1. In2AlAs3 [I-4m2], -1.2% biaxial strain in the (110) plane: r²SCAN lowest q = 0 optical phonon frequency ν_opt (minus sign if imaginary) 52.92 1/cm
2. ordered Sn0.375Si0.625 [Pm]: GFN1-xTB (tight binding) lowest q = 0 optical phonon frequency ν_opt (minus sign if imaginary) 26.06 1/cm
3. SnGe4Si [P3m1], -2.25% biaxial strain in the (11-20) plane: MACE-MPA-0 (machine-learned potential) lowest q = 0 optical phonon frequency ν_opt (minus sign if imaginary) 51.08 1/cm
4. cubic BZO, at 12 GPa: PET-OMat-S (machine-learned potential) lowest q = 0 optical phonon frequency ν_opt (minus sign if imaginary) 131.7 1/cm
5. Ba2PbSnO6 [Fm-3m]: PBEsol lowest q = 0 optical phonon frequency ν_opt (minus sign if imaginary) -131.9 1/cm
6. InAl2NP2 [I-4m2]: LDA lowest q = 0 optical phonon frequency ν_opt (minus sign if imaginary) 81.91 1/cm
7. NbNiAl2 [I-4m2], +3% biaxial strain in the (001) plane, other dimensions held: MACE-MPA-0 (machine-learned potential) lowest q = 0 optical phonon frequency ν_opt (minus sign if imaginary) 95.63 1/cm
8. IrSTe [Cm]: PET-OMat-S (machine-learned potential) lowest q = 0 optical phonon frequency ν_opt (minus sign if imaginary) 65.53 1/cm
9. half-Heusler MnCoTe: SevenNet-l3i5 (machine-learned potential) lowest q = 0 optical phonon frequency ν_opt (minus sign if imaginary) 169.4 1/cm
10. ordered Ge0.75Si0.25 [P-3m1], -1% biaxial strain in the (11-20) plane: Tersoff (force field) lowest q = 0 optical phonon frequency ν_opt (minus sign if imaginary) 73.34 1/cm
11. tantalum(IV) sulfide, atomically thin sheet, +0.8% biaxial strain in its plane: CHGNet 0.3.0 (machine-learned potential) lowest q = 0 optical phonon frequency ν_opt (minus sign if imaginary) 136.3 1/cm
12. RuIrCo2 [P4/mmm]: PET-OMat-S (machine-learned potential) lowest q = 0 optical phonon frequency ν_opt (minus sign if imaginary) 133.6 1/cm
13. ordered Al0.5Ga0.5N [P4/mmm], +0.5% uniaxial strain along [110]: r²SCAN lowest q = 0 optical phonon frequency ν_opt (minus sign if imaginary) 227.3 1/cm, average ε∞ 5.915 [observed: Al0.5Ga0.5N (alloy, P63mc): electronic permittivity = 4.4 (film, in the basal plane, infrared ellipsometry)]
14. Gd2O2Se [P-3m1], +1.5% uniaxial strain along [0001], other dimensions held: SevenNet-l3i5+D3(BJ) (machine-learned potential) lowest q = 0 optical phonon frequency ν_opt (minus sign if imaginary) 93.64 1/cm
15. Ga2AsCl [Pmn21]: r²SCAN lowest q = 0 optical phonon frequency ν_opt (minus sign if imaginary) 42.16 1/cm
16. Sn2CGe [P-6m2]: LDA lowest q = 0 optical phonon frequency ν_opt (minus sign if imaginary) -177.5 1/cm
17. Ba2LaAg5O6 [C2/m]: MACE-MPA-0 (machine-learned potential) lowest q = 0 optical phonon frequency ν_opt (minus sign if imaginary) 29.68 1/cm
18. SiCO4 [P2], +4.5% biaxial strain in the (001) plane: PBEsol lowest q = 0 optical phonon frequency ν_opt (minus sign if imaginary) 84.71 1/cm
19. Mg2SnGeO6 [R3], at 8 GPa: SevenNet-0 (machine-learned potential) lowest q = 0 optical phonon frequency ν_opt (minus sign if imaginary) 167.3 1/cm
20. MgGa2As2 [R-3m]: PET-MAD-S 1.6 (machine-learned potential) lowest q = 0 optical phonon frequency ν_opt (minus sign if imaginary) 78.77 1/cm
21. wurtzite gallium(III) nitride [P63mc], +2% uniaxial strain along [0001], other dimensions held: PBEsol lowest q = 0 optical phonon frequency ν_opt (minus sign if imaginary) 137.6 1/cm, average ε∞ 5.984, polarization-averaged long-wavelength refractive index 2.446 [observed: unstrained GaN (hexagonal, P63mc): electronic permittivity = 5.35 (298 K); unstrained GaN (wurtzite, P63mc): refractive index = 2.4 (at 555 nm, 300 K)]
22. cubic indium(III) nitride, -4.5% biaxial strain in the (001) plane, other dimensions held: PET-OMAD-S+D3(BJ) (machine-learned potential) lowest q = 0 optical phonon frequency ν_opt (minus sign if imaginary) 532.8 1/cm
23. Sn3S2Se [P-3m1], on the lattice of Pb3S2Se: r²SCAN lowest q = 0 optical phonon frequency ν_opt (minus sign if imaginary) -104.3 1/cm
24. CaZn2As2 [P-3m1]: PBE lowest q = 0 optical phonon frequency ν_opt (minus sign if imaginary) 79.95 1/cm